Crystal	Symmetry	Case	Theory	Remark	Result	expt.
Se	P3121	neutral interstitial Li (Li_i), 27-atom cell, from the pure elements	r2SCAN+D4	doubtful: it includes the strain energy of another functional's geometry	formation energy -0.4 eV	-
α-cristobalite SiO2	P41212	-	HSE06@PBE	-	calculated smallest direct gap 7.431 eV	SiO2 (P42/mnm): optical gap = 8.75 eV (single crystal, 290 K, optical absorption threshold)
ordered Cd0.5Zn0.5WO4	P2	neutral O vacancy (V_O) (site 1 of 4), 24-atom cell, from the pure elements	GGA-PBEsol	-	formation energy 4.2 eV	-
WMo2S6	Cm	-	r²SCAN	-	calculated energy band gap 0.9 eV	-
ordered Mg0.2Zn0.8S0.8Se0.2	R3m	(11-20) slab, 7.7 Å film	GGA-PBEsol	-	CBM depth below vacuum 3.6 eV	-
HfZr2TiO8	I-42m	neutral Hf-on-Zr antisite, 24-atom cell, from the pure elements	GGA-PBEsol	doubtful	formation energy -0.1 eV	-
ordered Si0.5Ge0.5	Ama2	(010) slab, 5.5 Å film, hydrogen-capped	GGA-PBEsol	-	calculated smallest direct gap 1.844 eV	-
ordered Na0.5Li0.5Ta0.5Nb0.5O3	R3	-	HSE06@PBE	-	calculated largest spacing between adjacent energy levels near the Fermi level 5.099 eV; calculated highest occupied to lowest unoccupied eigenvalue gap 5.099 eV	-